monoclinic Mn₃Pd₄ intermetallic (C2/m)
functional: r2SCAN
remark: not the ground state
mass per unit volume: 9.199 g cm⁻³
mean nearest-neighbour (NN) spacing: 2.642 Å
a-axis length: 9.046 Å
unit cell dimension b: 4.004 Å
c-axis lattice parameter: 5.931 Å
β (conventional cell): 97.06 deg

orthorhombic hafnium tantalum platinum silicide Hf₂TaPtSi₄ (Pmm2)
functional: MACE-MPA-0 (machine-learned potential)
remark: doubtful: it relaxed to a cell whose proportions differ from the given one's by over 8%
formation enthalpy: -0.37 eV per atom

Ga2TeSe (P63mc)
functional: SOGGA11-X
calculated lowest direct band-gap energy E_dir: 2.836 eV
expt.: GaTe0.5Se0.5 (alloy, monoclinic, C2/m): band gap = 1.8 eV (nanostructure, photoluminescence)

trigonal NbVSSe₃ (P3m1)
functional: r²SCAN+rVV10
magnetic moment: 0.21 Bohr magnetons per atom

calcite-type InBO3 (R-3c), -2% uniaxial strain along [1-100]
functional: r2SCAN
a-axis length: 4.785 Å
c-axis lattice parameter: 15.64 Å
mass per unit volume: 5.504 g cm⁻³
mean nearest-neighbour (NN) spacing: 1.532 Å
shortest bond length from In to its first coordination sphere: 2.157 Å
longest In–X distance (X = first-shell neighbor): 2.181 Å
expt.: unstrained InBO3 (R-3c): a = 4.822, c = 15.438 Å (296 K, diffraction)

RbNa5As2 (Immm), +1% biaxial strain in the (010) plane
functional: HSE06
longest Rb–X distance (X = first-shell neighbor): 3.889 Å
relative change in the (010) interplanar spacing: -0.327 %

triclinic C₅₂H₄₆O₄ (P1̄), under 3 GPa
functional: M06-2X
calculated E_gap: 4.75 eV

FeCo5Al4 (P4/mmm)
functional: mBEEF
formation enthalpy: -0.62 eV per atom

rhombohedral gold boride Au₄B (R3̄m)
functional: HSE06
density of states within about 0.2 eV of the Fermi energy: 0.263 states/eV per atom

monoclinic Ir₃Pt₂Ni intermetallic (C2/m)
functional: WC
density of states within about 0.2 eV of the Fermi energy: 1.359 states/eV per atom

H3GaNF3 (Aem2), +2.25% biaxial strain in the (010) plane, other dimensions held
functional: r2SCAN
mean nearest-neighbour (NN) spacing: 1.464 Å
shortest bond length from F to its first coordination sphere: 1.853 Å
longest F–X distance (X = first-shell neighbor): 2.017 Å

tetragonal yttrium uranium oxide YUO₄ (P4/mmm)
functional: rVV10+U
largest atomic spin magnetic moment: 1.194 μB

trigonal ZrMo₂O₈ (zirconium(IV) molybdate) (P3̄m1), uniaxial strain ∥ [11̄00]: +2%
functional: GLLB-SC
calculated E_gap: 5.68 eV

monoclinic titanium molybdenum selenide Ti₄MoSe₈ (C2/m)
functional: PET-OMat-S (machine-learned potential)
average volume per atom: 20.9 A^3/atom

rhombohedral ordered Sn₀.₄Ge₀.₆ (R3m)
functional: PBEsol
density of states within about 0.2 eV of the Fermi energy: 0.060 states/eV per atom

rhombohedral magnesium cadmium zinc telluride MgCd₅ZnTe₇ (R3m), uniaxial strain ∥ [112̄0]: -2%
functional: r2SCAN
directionally averaged hole effective mass (harmonic mean): 0.276 m_0
ΔE vs. the undeformed cell: 1.933 meV per atom
stress along the uniaxial loading direction (positive for tension): -0.861 GPa

simple cubic arsenic
functional: PBEsol+SOC
calculated E_gap: 0.00 eV
expt.: As (grey amorphous): band gap = 1.2 eV (300 K)

tetragonal Cs₂TiCl₂Br₄ (I4/mmm)
functional: r2SCAN
average volume per atom: 33.7 A^3/atom

hexagonal NiAuCo₃In intermetallic (P6̄m2)
functional: TM
average volume per atom: 13.4 A^3/atom

monoclinic sodium bismuth niobium selenide NaBi₂NbSe₆ (C2/m)
functional: mBEEF
calculated E_gap: 0.28 eV

monoclinic HgZn₄S₂Te₃ (Cm)
functional: CHGNet 0.3.0+D3(BJ) (machine-learned potential)
average volume per atom: 25.7 A^3/atom

orthorhombic Ni₅RuAl₆ intermetallic (Cmmm)
functional: r2SCAN
elastic-constant Debye temperature TD: 462.2 K

hexagonal NbAuAl intermetallic (P6₃/mmc)
functional: HISS
average volume per atom: 16.5 A^3/atom

AgPAsN (C2), C2 order with 36% unlike pairs
functional: PBEsol
average volume per atom: 17.2 A^3/atom